DFT results

Al7Ni5 (Pmm2) | SevenNet-l3i5 (machine-learned potential) | formation energy -0.41 eV per atom
β-tungsten monoboride (Cmcm), -1.6% [010] uniaxial strain | HSE06 hybrid DFT | cell volume per atom 10.2 A^3/atom; vs measured: unstrained WB (I41/amd): volume = 10.27 Å³/atom (diffraction)
FeZrC2 (P4/nmm) | PBEsol+DMFT | largest long-lived d-shell local moment in the paramagnetic state 0.213 μB | max. instantaneous d moment 1.708 μB | quasiparticle mass enhancement 1.300
MnI3 (manganese triiodide) (P6_3/mcm), ↑↓↑↓ spin order | r2SCAN+rVV10 | computed E_gap 0.00 eV
SrAl2O4 (P21), -0.5% biaxial strain in the (010) plane | r2SCAN meta-GGA | median of the optical transition energies 11.83 eV | E_strain 0.447 meV atom⁻¹ | half-trace of the in-plane stress tensor (compression negative) -0.813 GPa
PdNiHf8 (P4/mmm) | rMS-RPBEl | computed E_gap 0.00 eV
ZnSc2LuN (P4/mmm) | HSE06 hybrid DFT | formation energy -1.01 eV per atom
Be2SrNa2F8 (R-3m), sheared by +2.4% between the [11-20] and [1-100] axes | HSE06 hybrid DFT | effective mass of electrons 0.56 m0